At the mBJ level, trigonal Ga₂AlPAs₂ (P3m1, no. 156) ((0001) biaxial strain, ε = +1.5%) shows a theoretical smallest valence-to-conduction band gap at the same k-point of 1.857 eV.
At the BLYP level, tetragonal Au-Cu compound AuCu (I4₁/amd, no. 141) shows a density of states within about 0.2 eV of the Fermi energy of 0.287 states/eV per atom and a mean Fermi velocity ⟨vF⟩ of 11.48 10⁵ m/s.
At the r2SCAN level, CsNaSn2Cl6 (R3) (remark: without LO-TO splitting) shows an ω_max(Γ) of 274 cm^-1.
According to r2SCAN+D3(BJ)-ATM, MgLiAgTiSe4 (I-4) has an average ε∞ of 6.156 and a static refractive index n(0) averaged over directions of 2.481.
At the PBEsol+D3(BJ) level, ZnTe (F-43m) shows an atomic volume of 27.0 Å3/atom. When ZnTe (F-43m) is measured, the volume is 28.22 Å³/atom (diffraction).
At the r2SCAN level, orthorhombic Ti₃Au₂NiGaAl₂ (Amm2, no. 38) (constrained to the Ti₃Rh₂NiGaAl₂ lattice) shows an average nearest-neighbor distance of 2.525 Å and an average of the 11 shortest interatomic distances from the Au site of 2.743 Å.
At the PBEsol level, tetragonal RbCs₂OCl (P4/mbm, no. 127) shows a stiffness matrix element C44 of 7.40 GPa, a highest Γ-point phonon frequency of the simulation cell of 257.7 cm^-1, a median optical transition energy of 7.802 eV, a νH of 0.342, a polycrystalline P-wave velocity of 2.594 km s⁻¹ and a polycrystalline transverse sound velocity of 1.270 km s⁻¹.
According to PBEsol, Sc2InAlN4 (Pm) has a conduction-band effective mass of 0.25 mₑ.
At the SevenNet-l3i5 (machine-learned potential) level, rhombohedral ZnIn₂TiO₆ (zinc indium titanium oxide) (R3, no. 146) (uniaxial strain ε = -4.5% along [0001]) shows an E_strained − E_unstrained of 3.485 meV/atom and a uniaxial stress (+ tensile, − compressive) of -2.687 GPa.
According to r2SCAN+D3(BJ), tetragonal ScSbO₄ (I4₁/a, no. 88) has a formation energy from the elements of -2.51 eV atom⁻¹.
At the HISS level, tetragonal Mg-Ag-Sn compound MgAg₂Sn (P4/mmm, no. 123) shows a theoretical band gap of 0.00 eV.
At the r2SCAN level, trigonal Ge₆SiC (P3m1, no. 156) (remark: without LO-TO splitting) shows an ω_max(Γ) of 645 cm^-1.